Computed values

Task: estimate the PBEsol result for rhombohedral NaAs3 [R-3m, No. 166].
Answer: V/N 33.1 Å³/atom

Task: estimate the PBEsol result for hexagonal SiSn [P-6m2, No. 187] (+0.75% (0001) biaxial strain).
Answer: V/N 27.1 Å³/atom

Q: What does WC give for cubic Mg2Si [Fm-3m, No. 225] (+1.5% uniaxial strain parallel to [001])?
A: The V/N is 21.8 Å³/atom.
In the lab, unstrained Mg2Si (Fm-3m) shows a volume of 21.22 Å³/atom (diffraction).

Q: What does r²SCAN give for AlB2-type NbB2 [P6/mmm, No. 191] (+1% uniaxial strain parallel to [0001])?
A: The V/N is 9.3 Å³/atom.

Q: What does PBEsol give for cubic MgO [Fm-3m, No. 225] (-0.8% uniaxial strain parallel to [001])?
A: The V/N is 9.3 Å³/atom.
When unstrained MgO (Fm-3m) is measured, the volume is 9.35 Å³/atom (300 K, diffraction).

Task: estimate the PET-OMAD-S (machine-learned potential) result for In4P3As [I-42m].
Answer: V/N 26.1 Å³/atom

Task: estimate the PBEsol result for cubic K2SiF6 (at p = 12 GPa).
Answer: V/N 11.3 Å³/atom
As measured, K2SiF6 (Fm-3m) at ambient pressure has a volume of 14.99 Å³/atom (diffraction).

Q: What does PBEsol give for Cd2SeS [Cm]?
A: The V/N is 26.5 Å³/atom.